First-principles data

SnNi$_4$Lu (F-43m) was studied in LDA (VWN), where its DOS near E$_F$ (about ±0.2 eV) equals 0.853 states/eV per atom.
Within r2SCAN+SOC, CdAu$_2$Y (Fm-3m) is found to have a DOS near E$_F$ (about ±0.2 eV) of 0.461 states/eV per atom.
antiperovskite ZnNi$_3$C (-0.8% equibiaxial strain in (001)) was studied in r2SCAN, where its DOS near E$_F$ (about ±0.2 eV) equals 0.901 states/eV per atom, its total energy per atom referenced to zero strain equals 1.734 meV/atom and its avg. in-plane stress (+ = tension) equals -3.468 GPa.
Within HSE03+SOC, LaNi2Ag3 (P6/mmm) is found to have a DOS near E$_F$ (about ±0.2 eV) of 0.320 states/eV per atom.
Co4N (Pm-3m) (+2.4% biaxial strain in the (001) plane, other dimensions held) was studied in r2SCAN+rVV10, where its DOS near E$_F$ (about ±0.2 eV) equals 0.962 states/eV per atom, its spin polarisation near the Fermi level equals -80.64 %, its largest local spin magnetic moment μ$_{spin}$ equals 2.117 μB, its total energy per atom referenced to zero strain equals 18.91 meV/atom and its avg. in-plane stress (+ = tension) equals 11.77 GPa. Measurements on Co4N (Pm-3m) find an ordered moment of 1.48 μB (film, for Co, 300 K, XMCD).
CuCdMg (P4/nmm) (at the lattice parameters of MgAgCu) was studied in r2SCAN+SOC, where its DOS near E$_F$ (about ±0.2 eV) equals 0.215 states/eV per atom.
AlLaCa$_2$N (P4/mmm) (at the lattice parameters of Ca$_2$LaInN) was studied in r2SCAN, where its DOS near E$_F$ (about ±0.2 eV) equals 0.890 states/eV per atom, its orientationally averaged unscreened plasma frequency equals 2.955 eV, its in-plane Drude plasma frequency equals 2.830 eV, its intraband plasma energy for polarisation parallel to the c axis equals 3.190 eV, its directionally averaged resistivity–mean free path product equals 19.24 10⁻¹⁶ Ω m² and its ρλ perpendicular to the c-axis equals 23.74 10⁻¹⁶ Ω m².
FeTe (Fm-3m) was studied in AM05 (remark: not the ground state), where its DOS near E$_F$ (about ±0.2 eV) equals 2.210 states/eV per atom, its average electron speed at the Fermi level equals 2.147 10⁵ m/s, its spin polarisation near the Fermi level equals -78.81 % and its largest local spin magnetic moment μ$_{spin}$ equals 2.802 μB. In experiments on FeTe (P4/nmm), the ordered moment is 2 μB (for Fe, approximate, slightly off-stoichiometric).